DFT (PBE) predicts that HfTi$_{3}$Ge$_{2}$Si$_{6}$ in P2 (pressurized to 3 GPa) has a theoretical energy band gap of 0.00 eV.

Experiment gives unstrained ZrTiO4 (alloy, Pbcn) a band gap of 3.65 eV (diffuse reflectance at room temperature). DFT (r2SCAN) predicts that ZrTiO$_{4}$ (zirconium titanate) in I$\bar{4}$m2 ((001) in-plane biaxial strain of +2%, no out-of-plane cell relaxation) has a theoretical energy band gap of 2.65 eV.

DFT-LDA gives Cu2InGaSe4 in I-4 a theoretical energy band gap of 0.00 eV.

DFT (PBE) gives In$_{4}$PAs$_{2}$Sb in Pm (under uniaxial strain of -1% in the [010] direction) a theoretical energy band gap of 0.00 eV.

rev-vdW-DF2 predicts that HfSi$_{4}$CGe$_{4}$ in R3m has a theoretical energy band gap of 0.00 eV.

DFT (PBEsol) gives orthorhombic Hf<sub>2</sub>WNbO<sub>8</sub> in Immm a theoretical energy band gap of 0.00 eV.

optB88-vdW predicts that Ti$_{2}$TaRu$_{3}$ in Cmmm (+2.25% shear, axes [001] and [100]) has a theoretical energy band gap of 0.00 eV.

hybrid DFT (HSE06) predicts that a sheet of In2TeSe (+2% biaxial strain in its plane) has a theoretical energy band gap of 1.96 eV.

DFT (r2SCAN) gives MoCo in P4/mmm a theoretical energy band gap of 0.00 eV.

hybrid DFT (HSE06) predicts that ZrSnSe$_{4}$ in P$\bar{3}$m1 has a theoretical energy band gap of 1.02 eV.

GLLB-SC predicts that Ga$_{2}$AlP$_{3}$ in P3m1 has a theoretical energy band gap of 2.64 eV.

HSE03 predicts that Zn$_{3}$GeO$_{4}$ in R3m (+1.5% (0001) biaxial strain) has a theoretical energy band gap of 0.99 eV.

GW (G₀W₀@PBE) gives La$_{2}$SSe$_{2}$ in P$\bar{6}$m2 a theoretical energy band gap of 1.99 eV.

DFT-LDA gives GeBiSb3Te7 in P3m1 a theoretical energy band gap of 0.28 eV.

HSE06@PBE gives GaAlAsSb in R3m (+1.5% uniaxial strain along [0001]) a theoretical energy band gap of 0.97 eV.

DFT (PBE) gives ZrHfSi$_{2}$ in Pmmn a theoretical energy band gap of 0.00 eV.